Calculated properties

When CsNaBe2F6 [I4/mmm, tetragonal] is calculated with r2SCAN, the bulk modulus B is 30 GPa.
We ran PBE on BaCd2Sb2 [P-3m1, trigonal] and found that its volume per atom is 33.3 Å^3/atom.
We ran r2SCAN+rVV10 on LuSF [P4/nmm] and found that its magnetization M is 0.00 μB per atom.
When beta-Cu2HgI4 is calculated with an optimally tuned hybrid (PBE-based), the tuned fraction of short-range exact exchange is 29.3 % and the spread of the WF selected for tuning is 0.60 Å².
We ran r2SCAN+U+rVV10 on Mn2GeO5 [Pmmn, orthorhombic] and found that its magnetization M is 0.00 μB per atom.
When Ti5OsAs2 [I4/mcm, tetragonal] is calculated with PBE, the magnetization M is 0.00 μB per atom.
When Mn2O3 [C2/m] is calculated with r2SCAN+U, the volume per atom is 10.9 Å^3/atom. When Mn2O3 (Ia-3) is measured, the volume is 10.48 Å³/atom (diffraction).
When RbLiB2O4 [P21] is calculated with r2SCAN, the magnetization M is 0.00 μB per atom.